TiGa$_3$O$_6$ (R3); DFT (r2SCAN); magnetic moment 0.1 μB/atom
ordered GaP$_{0.75}$As$_{0.25}$ (Cm), ε_[010] = +3%, uniaxial; revPBE+D3(BJ); calculated band gap 1.1 eV [expt.: GaP0.75As0.25 (alloy, F-43m): band gap 2.12 eV (300 K, indirect, single-crystal epitaxial film, optical measurement)]
Co$_2$AuBi (P2$_1$), at a pressure of 4 GPa; DFT-PBE; volume 17 Å³/atom
Ca$_2$FeSbO$_6$ (P2$_1$/m); optB88-vdW (remark: not the ground state; doubtful); density of states within about 0.4 eV of the Fermi level 0.196 states/eV per atom; spin polarisation near the Fermi level -47.82 %
Si$_3$P$_4$ (I$\bar{4}$3d); AM05 (remark: doubtful); density of states within about 0.4 eV of the Fermi level 0.296 states/eV per atom
gallium(III) phosphide (P6$_3$/mmc); optB88-vdW; shear modulus (Hill average) 20.75 GPa; Young's modulus (Hill average) 53.39 GPa; elastic constant C11 183.9 GPa; elastic constant C12 78.09 GPa; elastic constant C13 4.86 GPa [expt.: GaP (F-43m): shear modulus 56.5 GPa, Young's modulus 140 GPa]
Al4 Ga1 In1 N6 (Cm); DFT-PBEsol; shortest distance from In to its first shell of neighbours 2.095 Å; longest distance from In to its first shell of neighbours 2.124 Å
BaSi$_6$N$_8$ (Imm2), ε$_{biax}$ = +0.5% in the (100) plane; DFT (r2SCAN); volume 12 Å³/atom
GaAl$_2$P$_3$ (P3m1); PBE+D3(BJ); volume 20 Å³/atom
HfSSe, sheet; DFT (r2SCAN); calculated band gap 1.2 eV
Fe2RuPd2Ni3 (Pmm2), +1.5% biaxial strain in the (010) plane, other dimensions held; PW91; magnetic moment 1.2 μB/atom
GeSi$_2$ (I$\bar{4}$m2); PBE0@PBE; calculated band gap 1.7 eV
ZrPCl (P3m1); PET-OMAD-S+D3(BJ) (machine-learned potential) (remark: without LO-TO splitting); highest zone-center phonon 353 cm-1
zinc germanium dinitride (Ima2), at a pressure of 5 GPa; DFT (r2SCAN); density of states within about 0.2 eV of the Fermi level 0.078 states/eV per atom
Mg$_2$TiGeO$_6$ (R3); DFT-PBEsol; hole mass (harmonic mean over directions) 1.587 m_e
ZnSnO$_2$ (P4mm), at a pressure of 2 GPa; SevenNet-l3i5+D3(BJ) (machine-learned potential); elastic constant C11 100.6 GPa; elastic constant C12 77.64 GPa; elastic constant C13 22.59 GPa; elastic constant C33 40.74 GPa; elastic constant C44 -1.82 GPa
Mo$_3$Sn (P6$_3$/mmc); SevenNet-0 (machine-learned potential); lowest optical phonon at the zone centre (negative if imaginary) -65.03 cm⁻¹
Hf2GeO6 (P-3m1); DFT-PBEsol (remark: doubtful); electron effective mass 0.83 m_e
In$_2$Ga$_2$SeTe$_3$ (Fmm2), ε$_{biax}$ = -0.75% in the (001) plane; DFT-PBE; calculated band gap 0.0 eV
CdHgSSe (R3m), at a pressure of 2 GPa; PET-MAD-S 1.6 (machine-learned potential); lowest optical phonon at the zone centre (negative if imaginary) 19.36 cm⁻¹
W4CoAl7 (Imm2); EAM (force field) (remark: doubtful: it relaxed to a cell whose proportions differ from the given one's by over 8%; without LO-TO splitting); highest zone-center phonon 282 cm-1
Rb4CuAsBr3 (P-6m2); r2SCAN+rVV10; density of states within about 0.2 eV of the Fermi level 0.242 states/eV per atom
Pt8In2P (P4/mmm); PET-OMAD-S (machine-learned potential); elastic constant C44 54.15 GPa; Poisson's ratio (Hill average) 0.371; longitudinal speed of sound in a polycrystal 4.079 km/s; transverse speed of sound in a polycrystal 1.845 km/s; elastic Debye temperature 247.5 K
AlB$_7$N$_8$ (P$\bar{6}$m2), at a pressure of 1.5 GPa; PBE+D3(BJ); electron effective mass 0.60 m_e
ordered W$_{0.5}$Mo$_{0.5}$O$_3$ (Cmm2), ε_[001] = -3%, uniaxial; DFT-PBEsol (remark: doubtful); electron effective mass 0.46 m_e
Hf2ZrGeO8 (Cmmm); DFT (r2SCAN); volume 12 Å³/atom
ordered Ge$_{0.75}$Si$_{0.25}$ (P$\bar{4}$m2), ε_[001] = -1%, uniaxial; Tersoff (force field); lowest optical phonon at the zone centre (negative if imaginary) 167.5 cm⁻¹
MgZnSn$_2$O$_6$ (R3), at a pressure of 6 GPa; DFT (r2SCAN); hole mass (harmonic mean over directions) 2.005 m_e
Ga$_2$AlP$_3$ (Cc); DFT-PBEsol; formation energy -0.5 eV/atom
CuTaS$_3$ (Pnma), +2% biaxial strain parallel to (001), zero out-of-plane strain; SevenNet-0 (machine-learned potential); energy relative to the unstrained cell 4.496 meV/atom; mean in-plane stress, positive in tension 1.704 GPa
carbon dioxide (P4$_2$/mnm); DFT-PBE; calculated smallest direct gap 0.763 eV
anatase titania (I4$_1$/amd); PET-OMAD-S (machine-learned potential); volume 11 Å³/atom [expt.: volume 11.35 Å³/atom (298 K, diffraction)]